Simulation summary

Within PET-OMAD-S (machine-learned potential), tetragonal Al3Cu (P4/mmm, no. 123) is found to have a ΔEf of -0.1 eV/atom. Ga2AlN3 (Immm) (+1% uniaxial strain along [001]) was studied in DFT (LDA), where its harmonic mean of the directional hole effective masses equals 0.597 mₑ, its strain-induced change in total energy equals 1.188 meV per atom and its uniaxial stress σ (positive in tension) equals 4.385 GPa. Within SevenNet-0 (machine-learned potential), cubic perovskite MnKF3 (Pm-3m, no. 221) is found to have a bulk modulus B of 55 GPa. In experiments on it, the bulk modulus is 64 GPa (cubic perovskite, 298 K, Murnaghan equation of state fit, X-ray diffraction under pressure). Within BKS (force field), rutile-type SiO2 (uniaxial [110] strain of +1.2%) is found to have a mean atomic volume of 8 A^3/atom. In the lab, unstrained SiO2 (P42/mnm) shows a volume of 7.77 Å³/atom (diffraction). Within hybrid DFT (HSE06), monoclinic Al2ScInO6 (P2_1/c, no. 14) ((001) biaxial strain, ε = -1%) is found to have a computed minimum direct energy gap of 3.618 eV. Ta2NbN3 (R32) was studied in DFT (LDA) (remark: doubtful: differences from other cells or methods may come from unequal k-meshes, smearings or other settings), where its wavenumber of the lowest-lying optical phonon at the Brillouin zone centre (negative if imaginary) equals 224.3 1/cm. hexagonal InN was studied in DFT (PBEsol), where its G_VRH equals 53.92 GPa, its Young's modulus E in the Hill approximation equals 142.8 GPa, its C11 equals 214.1 GPa, its C12 equals 106.3 GPa, its C13 equals 87.96 GPa and its C33 equals 222.4 GPa. As measured, it has a C12 of 104 GPa (298 K). As measured, InN (P63mc) has a C11 of 225 GPa (film, grazing-incidence inelastic x-ray scattering), a C13 of 108 GPa (film, grazing-incidence inelastic x-ray scattering) and a C33 of 265 GPa (film, grazing-incidence inelastic x-ray scattering). Ge2BiSb3Te8 (Pm) (-0.75% biaxial strain in the (001) plane) was studied in HSE06@PBE (remark: doubtful: the step to a band edge, which was taken from another method's bands, may not hold here), where its computed minimum direct energy gap equals 0.495 eV.